corundum-type In2O3 (space group R-3c) by r²SCAN → cell volume per atom 12.8 Å³/atom [measured: volume = 12.61 Å³/atom (diffraction)]
AgNaO (space group Cmme), Mg_Ag, 1 in 8 by HSE (remark: doubtful: it includes the strain energy of another functional's geometry) → energy of substitution -1.25 eV
CoLaPdSb2 (space group Cmme) by BEEF-vdW → density of electronic states g(E) within roughly 0.4 eV on either side of the Fermi level 0.539 states/eV per atom
Al8ScV4 (space group I4/mmm), neutral Vac_Al (12-fold site), 26-atom cell, from the pure elements by HSE (remark: doubtful: it includes the strain energy of another functional's geometry) → formation energy E_f 3.30 eV
Br4CaRb2 (space group C2/m), Te_Br (next to 2 Ca), 1 in 20 by HSE (remark: doubtful: two programs disagree under PBEsol) → maximum site-projected spin moment 0.652 μ_B
BaH2I2O7 (space group C2/c), As_O (site 4 of 4), 1 in 14 by HSE → calculated energy separation between the highest filled and lowest empty states 1.715 eV, total spin moment per cell 1 μ_B, maximum site-projected spin moment 0.270 μ_B
C6NbTa2W3 (space group Cm), Hf_W (site 2 of 3), 1 in 6 by r²SCAN → cell length a 6.011 Å, lattice constant b 5.725 Å, unit cell dimension c 7.943 Å, average of the 6 shortest interatomic distances from the doping site 2.315 Å, volumetric strain based on volume per atom 1.792 %
FMnS5 (space group P1) by rVV10 → incompressibility 31 GPa
Rb2Ag2HfS4 (space group C222), Sb substituting for Hf, 1 in 4 by optB88-vdW → total spin moment per cell 1 μ_B, maximum site-projected spin moment 0.200 μ_B
Al2Cu9In (space group Immm) by r²SCAN → incompressibility 142 GPa
InMg2Rh3 (space group Cmmm), neutral Mg_Rh (next to 4 In and 4 Mg), 54-atom cell by HISS → density of electronic states g(E) within roughly 0.4 eV on either side of the Fermi level 0.266 states/eV per atom
H2SSeY2 (space group P-3m1) by GGA-PBEsol → m_h* (harmonic average over directions) 0.205 m0, arithmetic mean of the Voigt and Reuss shear moduli 72.84 GPa, VRH-averaged elastic modulus E 173.6 GPa, C11 194.8 GPa, C12 50.38 GPa
HfSTe, 2D slab by r²SCAN → cell length a 3.779 Å, lattice constant b 6.579 Å, distance between the outermost atomic planes 3.759 Å
Al2B2Fe3(110) surface (space group Cmmm), 14.2 Å film by HISS → calculated energy gap 0.00 eV
Mo3Ag (space group Cmmm), (010) surface, 8.7 Å film by GGA-PBEsol → density of electronic states g(E) within roughly 0.2 eV on either side of the Fermi level 0.846 states/eV per atom
BaGaGeH(11-20) surface (space group P3m1), 10.8 Å film by MGGAC → electron affinity χ 2.96 eV
ordered TlCl0.6Br0.4(010) surface (space group C2/m), 4.4 Å film by HSE → surface energy γ 0.07 J m-2
As5BGa4 (space group R3m), neutral Ga_B, 70-atom cell, from the pure elements by HSE (remark: doubtful: it includes the strain energy of another functional's geometry) → formation energy E_f -2.33 eV
La4O9Sr3 (space group R3), neutral Sr_La (site 2 of 4), 32-atom cell by B3LYP (remark: doubtful: the k-mesh, or the interpolation on it, may be too coarse) → calculated max. energy gap near E_F 4.342 eV
Ag2Se2SiTe (space group Imm2) by r2SCAN+D3(BJ) → cell volume per atom 26.2 Å³/atom
Ca2SrZn2 (space group P4/mbm), Cd_Zn, 1 in 12 by r²SCAN → density of electronic states g(E) within roughly 0.4 eV on either side of the Fermi level 0.727 states/eV per atom
ordered PbS0.4Se0.2Te0.4(010) surface (space group C2/m), 4.4 Å film by r²SCAN → ionization potential 4.83 eV
Au2Tm (space group I4/mmm) by PBEsol+SOC → magnetic moment per atom 0.43 μB/atom
ordered ScCu2Al0.5Ga2.5 (space group Cmmm) by GGA-PBEsol → cell volume per atom 15.2 Å³/atom
ordered NiSe1.5S0.5 (space group C2/m), 2D slab, 2 layers by LDA → workfunction 5.08 eV
AgAu6Mg (space group P-6m2), Li_Au (site 2 of 2), 1 in 18 by MS2 → density of electronic states g(E) within roughly 0.4 eV on either side of the Fermi level 0.294 states/eV per atom
AgAlCd2O4 (space group I-42m) by MACE-MPA-0 (machine-learned potential) (remark: without LO-TO splitting) → maximum zone-center phonon frequency (no LO-TO splitting) 651 cm-1
Ag2S6Sc2Sn(010) surface (space group C2/m), 5.6 Å film by r²SCAN → electron affinity χ 3.91 eV
IrNbNiZn (space group I-4m2), Al_Ni, 1 in 8 by r²SCAN → energy of substitution 0.17 eV
AsBa2BiCd(100) surface (space group Cmc21), 7.1 Å film by PBEsol+D3(BJ) → ionization potential 3.41 eV
Y6CSe3S2 (space group C2/m), (010) surface, 5.8 Å film by r²SCAN → density of electronic states g(E) within roughly 0.2 eV on either side of the Fermi level 0.656 states/eV per atom
Sn2GeSi11 (space group Cm), Pb substituting for Sn (site 1 of 2), 1 in 6 by revM11 (remark: doubtful: the k-points may have missed a band edge, or a crossing of bands) → calculated max. energy gap near E_F 4.666 eV, calculated energy separation between the highest filled and lowest empty states 4.666 eV